Calculated properties

Within r2SCAN+rVV10, YAu4P2F (Pm) is found to have a crystallographic density Dx of 10.97 g/cm³, an energy relative to competing phases of 127 meV per atom, a cohesive energy of 4.43 eV per atom and an electronic density of states at the Fermi level N(EF) of 0.19 per eV per atom.

Within r2SCAN, PtGaAlO5 (Pnnm, #58) is found to have an enthalpy of formation of -1.83 eV per atom.

Within r2SCAN, InAlSn (P63/mmc, #194) is found to have a cell volume per atom of 24.1 Å³ per atom.

ReCoCu2AuGe (C2/m, #12) was studied in r2SCAN, where its enthalpy of formation equals 0.03 eV per atom.

ScVMoO7 (Pnma, #62) was studied in r2SCAN+rVV10, where its computed E_gap equals 3.17 eV.

Within r2SCAN+rVV10, BaYCuTe3 (Cmcm) is found to have a cell volume per atom of 30.9 Å³ per atom. In experiments on it, the volume is 30.44 Å³/atom (diffraction).

Within r2SCAN+U, RbCuCoF6 (P1, #1) is found to have a cell volume per atom of 14.9 Å³ per atom.

Within r2SCAN+rVV10, the FrCsPtSb2(010) surface (Cmcm, #63) is found to have an ionization potential (IP) of 2.39 eV.

Ca4Nd4Cu3Al2O16 (I4/mmm, #139) was studied in HSE06 (remark: 4f levels left out), where its computed smallest valence-to-conduction band separation at the same k-point equals 2.69 eV.

Na2BaSiO4 (I-42m, #121) was studied in r2SCAN, where its net magnetization equals 0.00 μB/atom.

Within r2SCAN, CaCd2Cl6 (P-31m, #162) is found to have a net magnetization of 0.00 μB/atom.

Within HSE06, Sr2Pb2MnFeTaWO12 (Cc, #9) is found to have a computed E_gap of 1.99 eV.

Within r2SCAN+rVV10, Cu2Hg2SiSe5 (Cc) is found to have a net magnetization of 0.00 μB/atom.

Ti3CrMn2C (Fd-3m, #227) (double counting: fixed, bands: pbesol, kelvin: 600) was studied in PBEsol+DMFT at 600 K with a fixed double counting, paramagnetic, where its energy gap from paramagnetic DMFT equals 0.0 eV, its mass renormalisation factor within DMFT equals 1.71, its electronic specific heat coefficient γ per formula unit from dynamical mean-field theory equals 30.5 mJ/(mol K²), its largest long-lived local moment along one axis in paramagnetic DMFT equals 1.02 Bohr magnetons and its maximum DMFT instantaneous local moment √⟨m_z²⟩ equals 2.37 Bohr magnetons.

Sm5Co7BH9 (P4/nmm, #129) was studied in revTPSS (remark: 4f moments left out; the magnetic order is undecided), where its highest magnetic moment on any atom equals 1.85 Bohr magnetons, its Js equals 0.45 T and its Fermi-level spin polarization magnitude equals 39 %.

Within r2SCAN, W2MnB4 (Immm) is found to have a crystallographic density Dx of 11.65 g/cm³, an energy relative to competing phases of 106 meV per atom, a cohesive energy of 6.58 eV per atom and an electronic density of states at the Fermi level N(EF) of 0.32 per eV per atom.